NiRuRh6 (space group No. 123) was studied in r2SCAN, where its calculated VBM–CBM gap equals 0.00 eV. Within HSE06, Tl2ReF6 (space group P-3m1) is found to have a calculated VBM–CBM gap of 4.04 eV. Within r2SCAN, BeInF5 (space group No. 15) is found to have a calculated VBM–CBM gap of 6.15 eV. Within HSE06, LaRh3BAs (space group No. 63) is found to have a calculated VBM–CBM gap of 0.00 eV. Within HSE06, Ta4SeS (space group No. 99) is found to have a calculated VBM–CBM gap of 0.00 eV. Within r2SCAN, CaAu4As (space group No. 216) is found to have a calculated VBM–CBM gap of 0.00 eV. CuP4S3Br (space group No. 64) was studied in r²SCAN+rVV10, where its calculated VBM–CBM gap equals 1.77 eV. Within GW (G₀W₀@r²SCAN), diindium trisulfide (space group No. 167) is found to have a calculated VBM–CBM gap of 1.45 eV. Experimentally, In2S3 (beta, tetragonal, I41/amd) has a band gap of 2.0 eV (single crystal, optical absorption). AgNbSe2 (space group No. 194) was studied in HSE06, where its calculated VBM–CBM gap equals 0.00 eV. Within HSE06, GaGePo (space group R-3m) is found to have a calculated VBM–CBM gap of 0.16 eV. Within HSE06, NaAgCu2Se2 (space group P-3m1) is found to have a calculated VBM–CBM gap of 0.50 eV. Within r2SCAN, KRuIO6 (space group No. 149) is found to have a calculated VBM–CBM gap of 0.55 eV.